At the r²SCAN level, Co2NiGe2 in Pmma shows a largest atomic magnetic moment of 0.59 μ_B, a μ0M of 0.14 T, an abs((N_↑ − N_↓)/(N_↑ + N_↓)) at EF of 6 % and a magnetic energy difference ΔE = E_other − EFM (lowest-energy other order) of 7 meV per magnetic atom.
At the r²SCAN level, monoclinic TlWCl6 in Cm shows a largest atomic magnetic moment of 0.56 μ_B, a μ0M of 0.00 T and a magnetic energy difference ΔE = E_other − EFM (lowest-energy other order) of -1 meV per magnetic atom.
According to r²SCAN, LiCeCu2P2 in P-3m1 (remark: the magnetic order is undecided) has a largest atomic magnetic moment of 0.94 μ_B, a μ0M of 0.12 T, an abs((N_↑ − N_↓)/(N_↑ + N_↓)) at EF of 84 % and a magnetic energy difference ΔE = E_other − EFM (lowest-energy other order) of 1 meV per magnetic atom.
At the r²SCAN+rVV10 level, tetragonal TiTaSe in P4/nmm (remark: the magnetic order is undecided) shows a largest atomic magnetic moment of 0.43 μ_B, a μ0M of 0.00 T, an abs((N_↑ − N_↓)/(N_↑ + N_↓)) at EF of 0.00 % and a magnetic energy difference ΔE = E_other − EFM (lowest-energy other order) of -1 meV per magnetic atom.
According to r²SCAN, orthorhombic FeCoGe4 in Cmmm has a largest atomic magnetic moment of 0.82 μ_B, a μ0M of 0.12 T, an abs((N_↑ − N_↓)/(N_↑ + N_↓)) at EF of 98 % and a magnetic energy difference ΔE = E_other − EFM (lowest-energy other order) of 11 meV per magnetic atom.
According to r²SCAN, rhombohedral Ti5CO2N2 in R-3m has a largest atomic magnetic moment of 0.85 μ_B, a μ0M of 0.00 T, an abs((N_↑ − N_↓)/(N_↑ + N_↓)) at EF of 0.00 % and a magnetic energy difference ΔE = E_other − EFM (lowest-energy other order) of -46 meV per magnetic atom.
According to r²SCAN, hexagonal CeCuAl in P-62m has a largest atomic magnetic moment of 0.91 μ_B, a μ0M of 0.20 T, an abs((N_↑ − N_↓)/(N_↑ + N_↓)) at EF of 62 % and a magnetic energy difference ΔE = E_other − EFM (lowest-energy other order) of 5 meV per magnetic atom.
At the r²SCAN level, monoclinic LaGd7Ga8O24 in Cm (remark: the magnetic order is undecided) shows a largest atomic magnetic moment of 6.87 μ_B, a μ0M of 0.18 T and a magnetic energy difference ΔE = E_other − EFM (lowest-energy other order) of -1 meV per magnetic atom.
At the r²SCAN level, cubic BaFe31 in Fm-3m shows a largest atomic magnetic moment of 2.83 μ_B, a μ0M of 2.43 T, an abs((N_↑ − N_↓)/(N_↑ + N_↓)) at EF of 67 % and a magnetic energy difference ΔE = E_other − EFM (lowest-energy other order) of 156 meV per magnetic atom.
At the r²SCAN level, hexagonal Gd6FeSb2 in P-62m shows a largest atomic magnetic moment of 7.51 μ_B, a μ0M of 2.12 T, an abs((N_↑ − N_↓)/(N_↑ + N_↓)) at EF of 35 % and a magnetic energy difference ΔE = E_other − EFM (lowest-energy other order) of -129 meV per magnetic atom.
At the r²SCAN+rVV10 level, tetragonal CeZnSbO in P4/nmm (remark: the magnetic order is undecided) shows a largest atomic magnetic moment of 0.92 μ_B, a μ0M of 0.14 T, an abs((N_↑ − N_↓)/(N_↑ + N_↓)) at EF of 83 % and a magnetic energy difference ΔE = E_other − EFM (lowest-energy other order) of 3 meV per magnetic atom.
At the r²SCAN level, rhombohedral UHfZr2N4 in R3m (remark: the magnetic order is undecided) shows a largest atomic magnetic moment of 1.58 μ_B, a μ0M of 0.24 T, an abs((N_↑ − N_↓)/(N_↑ + N_↓)) at EF of 16 % and a magnetic energy difference ΔE = E_other − EFM (lowest-energy other order) of 1 meV per magnetic atom.
At the r²SCAN level, triclinic Pb16AuZr15O48 in P1 (remark: the magnetic order is undecided) shows a largest atomic magnetic moment of 0.34 μ_B, a μ0M of 0.01 T and a magnetic energy difference ΔE = E_other − EFM (lowest-energy other order) of 0.0 meV per magnetic atom.
At the r²SCAN level, monoclinic Al36(CN)N35 in Cm (remark: the magnetic order is undecided) shows a largest atomic magnetic moment of 0.34 μ_B and a μ0M of 0.03 T.
At the r²SCAN level, tetragonal Hf7Zr8WO32 in I-42m (remark: the magnetic order is undecided) shows a largest atomic magnetic moment of 0.92 μ_B, a μ0M of 0.04 T and a magnetic energy difference ΔE = E_other − EFM (lowest-energy other order) of 0.0 meV per magnetic atom.
At the r²SCAN level, alpha-GdB3O6 (remark: the magnetic order is undecided) shows a largest atomic magnetic moment of 6.88 μ_B, a μ0M of 0.83 T and a magnetic energy difference ΔE = E_other − EFM (lowest-energy other order) of 0.0 meV per magnetic atom.
According to r²SCAN+rVV10, triclinic Hg3Cd8MoTe12 in P1 (remark: the magnetic order is undecided) has a largest atomic magnetic moment of 2.67 μ_B, a μ0M of 0.00 T and a magnetic energy difference ΔE = E_other − EFM (lowest-energy other order) of -1 meV per magnetic atom.
According to r²SCANh, monoclinic Ca8Mg8SiO4(AsO4)7F8 in C2 (remark: the magnetic order is undecided) has a largest atomic magnetic moment of 0.39 μ_B and a μ0M of 0.02 T.
According to r²SCAN, tetragonal MnFe7 in I4/mmm has a largest atomic magnetic moment of 3.46 μ_B, a μ0M of 2.68 T, an abs((N_↑ − N_↓)/(N_↑ + N_↓)) at EF of 60 % and a magnetic energy difference ΔE = E_other − EFM (lowest-energy other order) of 18 meV per magnetic atom.
At the r²SCAN level, orthorhombic Gd2OS2 in Pnma shows a largest atomic magnetic moment of 6.86 μ_B, a μ0M of 0.00 T and a magnetic energy difference ΔE = E_other − EFM (lowest-energy other order) of -5 meV per magnetic atom.
At the r²SCAN level, monoclinic Ti5VC3 in C2/m (remark: the magnetic order is undecided) shows a largest atomic magnetic moment of 0.07 μ_B, a μ0M of 0.03 T and an abs((N_↑ − N_↓)/(N_↑ + N_↓)) at EF of 29 %.
At the r²SCAN+rVV10 level, rhombohedral DyMg2Cr3S8 in R-3m (remark: 4f moments left out) shows a largest atomic magnetic moment of 2.78 μ_B, a μ0M of 0.00 T and a magnetic energy difference ΔE = E_other − EFM (lowest-energy other order) of -3 meV per magnetic atom.
At the r²SCAN level, monoclinic ordered Sr1.75Ca0.25MnGe2OS6 in Cm shows a largest atomic magnetic moment of 4.18 μ_B, a μ0M of 0.00 T and a magnetic energy difference ΔE = E_other − EFM (lowest-energy other order) of -13 meV per magnetic atom.
At the r²SCAN level, cubic Zr6PtGa in Pm-3 (remark: the magnetic order is undecided) shows a largest atomic magnetic moment of 0.04 μ_B, a μ0M of 0.03 T, an abs((N_↑ − N_↓)/(N_↑ + N_↓)) at EF of 3 % and a magnetic energy difference ΔE = E_other − EFM (lowest-energy other order) of 0.0 meV per magnetic atom.
According to r²SCAN, Zn15FeHf16O48 in P1 (remark: the magnetic order is undecided) has a largest atomic magnetic moment of 3.32 μ_B, a μ0M of 0.05 T and a magnetic energy difference ΔE = E_other − EFM (lowest-energy other order) of 0.0 meV per magnetic atom.
According to r²SCAN+U, tetragonal BaCo2V2O8 in I41/acd has a largest atomic magnetic moment of 2.59 μ_B, a μ0M of 0.00 T and a magnetic energy difference ΔE = E_other − EFM (lowest-energy other order) of -12 meV per magnetic atom.
At the r²SCAN level, tetragonal ScZr2Sb in P42/mmc (remark: the magnetic order is undecided) shows a largest atomic magnetic moment of 0.07 μ_B, a μ0M of 0.01 T, an abs((N_↑ − N_↓)/(N_↑ + N_↓)) at EF of 0.00 % and a magnetic energy difference ΔE = E_other − EFM (lowest-energy other order) of 0.0 meV per magnetic atom.
At the r²SCAN+rVV10 level, Gd2MoO6 in C2/c (remark: the magnetic order is undecided) shows a largest atomic magnetic moment of 6.84 μ_B, a μ0M of 0.00 T and a magnetic energy difference ΔE = E_other − EFM (lowest-energy other order) of -2 meV per magnetic atom.
At the r²SCAN level, melilite-type Sr2MnGe2OS6 shows a largest atomic magnetic moment of 4.18 μ_B, a μ0M of 0.00 T and a magnetic energy difference ΔE = E_other − EFM (lowest-energy other order) of -12 meV per magnetic atom.
According to r²SCAN+U, orthorhombic GdTiO3 in Pnma has a largest atomic magnetic moment of 6.83 μ_B, a μ0M of 1.18 T and a magnetic energy difference ΔE = E_other − EFM (lowest-energy other order) of -25 meV per magnetic atom. As measured, it has a saturation moment per atom of 1.216 μB (single crystal, 5 K, vibrating-sample magnetometry at 9 T).
At the r²SCAN level, orthorhombic Co2RuSn2 in Pmma shows a largest atomic magnetic moment of 1.30 μ_B, a μ0M of 0.47 T, an abs((N_↑ − N_↓)/(N_↑ + N_↓)) at EF of 53 % and a magnetic energy difference ΔE = E_other − EFM (lowest-energy other order) of 9 meV per magnetic atom.
At the r²SCAN+rVV10 level, Tb10In3Sb3 in P-62m (remark: 4f moments left out; the magnetic order is undecided) shows a largest atomic magnetic moment of 0.08 μ_B, a μ0M of 0.02 T, an abs((N_↑ − N_↓)/(N_↑ + N_↓)) at EF of 24 % and a magnetic energy difference ΔE = E_other − EFM (lowest-energy other order) of 1 meV per magnetic atom.